Calculated properties

We ran GW (G0W0@PBE) on ordered Ge₀.₅Sn₀.₅O₂ (P4̄m2) and found that its calculated band gap is 1.3 eV.
We ran mBJ on strontium gallium tantalate (I4/m) (biaxially strained by +1% in the (001) plane, cell otherwise fixed) and found that its calculated smallest direct gap is 5.176 eV.
When spinel cadmium aluminum selenide is calculated with DFT (PBE), the formation energy is -0.8 eV per atom.
When HfCoVSi2 (I-4m2) (on the lattice of HfCoNiSi2) is calculated with DFT (PBE), the density of states at the Fermi level is 0.889 states/eV per atom, the spin polarisation near the Fermi level is 9.06 % and the largest spin moment on one atom is 0.934 μB.
When TiZrNbO₆ (P3m1) is calculated with WC (remark: doubtful: it includes the strain energy of another functional's geometry), the formation energy is -3.1 eV per atom.
When La2YAlO6 (P3m1) is calculated with HSE06@PBE, the calculated band gap is 4.0 eV.
We ran DFT (PBEsol) on ordered SnZr₀.₅Ti₀.₅O₃ (Pmm2) (under uniaxial strain of -1.5% in the [010] direction) and found that its energy relative to the unstrained cell is 1.347 meV/atom and its uniaxial stress, positive in tension is -1.973 GPa.
When Ag2CoBi (Fm-3m) is calculated with MACE-MPA-0 (machine-learned potential) (remark: without LO-TO splitting), the highest zone-center phonon frequency is 109 cm⁻¹.
When zinc-blende GaAs (F-43m) is calculated with PBEsol+D3(BJ), the calculated band gap is 0.6 eV. Experimentally, it has a band gap of 1.43 eV (bulk).
When zinc-blende magnesia is calculated with DFT (PBE), the energy relative to the wurtzite structure is 33.02 meV/atom.
We ran SevenNet-0 (machine-learned potential) on ordered Bi₂Se₁.₅Te₁.₅ (Cm) (remark: doubtful: it includes the strain energy of another functional's geometry) and found that its formation energy is -0.2 eV per atom.
When NbSrO₃ (P4/mbm) is calculated with DFT (PBEsol), the volume is 13 Å³ per atom. When NbSrO3 (Pnma) is measured, the volume is 13.07 Å³/atom (diffraction).
We ran DFT (PBE) on Al₅GaSb₆ (P3m1) and found that its volume is 30 Å³ per atom.
We ran DFT (PBE) on chalcopyrite silver aluminium selenide (under biaxial strain of +1.5% in the (110) plane) and found that its lattice constant a is 6.034 Å, its lattice constant c is 11.29 Å, its density is 4.732 g/cm³, its mean distance to the nearest neighbour is 2.494 Å, its shortest distance from Al to its first shell of neighbours is 2.432 Å and its longest distance from Al to its first shell of neighbours is 2.442 Å. When unstrained AgAlSe2 (chalcopyrite, I-42d) is measured, a = 5.968, c = 10.77 Å (298 K) and the density is 5.07 g/cm³ (X-ray).
When Ga₅YN₆ (C2/m) is calculated with rev-vdW-DF2, the calculated smallest direct gap is 1.097 eV.
We ran DFT (PBE) on Al₂In₅NAs₆ (Imm2) and found that its volume is 26 Å³ per atom.
When phosphorus triiodide (R3̄) (at 4 GPa) is calculated with DFT (LDA), the mean electron effective mass is 0.34 electron masses.
We ran DFT (PBE) on bismuth(III) sulfide (C2/m) and found that its calculated smallest direct gap is 1.162 eV. When Bi2S3 (Pnma) is measured, the smallest direct gap is 1.7 eV (electrodeposited film).
We ran DFT (PBEsol) on CuNa₂LiSe₂ (P6̄m2) (under biaxial strain of +0.5% in the (0001) plane) and found that its lowest optical phonon at the zone centre (negative if imaginary) is 64.03 cm⁻¹.
When WTa3SeTe7 (Pm) is calculated with r2SCAN+rVV10, the density is 9.060 g/cm³, the mean distance to the nearest neighbour is 2.754 Å, the lattice constant a is 6.520 Å, the lattice constant b is 3.519 Å, the lattice constant c is 13.57 Å and the β of the conventional cell is 90.51 °.
We ran PBE0@PBE on W4Se5Te3 (P3m1) (-3.6% biaxial strain in the (0001) plane) and found that its calculated band gap is 1.7 eV.
When Al₂Ga₃InAs₆ (P3m1) (under biaxial strain of +1% in the (112̄0) plane) is calculated with DFT (r2SCAN), the hole mass (harmonic mean over directions) is 0.203 m_e, the energy relative to the unstrained cell is 2.139 meV/atom and the mean in-plane stress, positive in tension is 1.496 GPa.
We ran MACE-MPA-0 (machine-learned potential) on Cu₂OSe (P4̄m2) ([100]–[001] shear strain: +2.25%) and found that its energy relative to the unstrained cell is 0.085 meV/atom and its shear stress is 0.079 GPa.
We ran DFT (PBE) on Co₃MgC₂ (P6₄22) and found that its net magnetic moment is 0.0 μB per atom.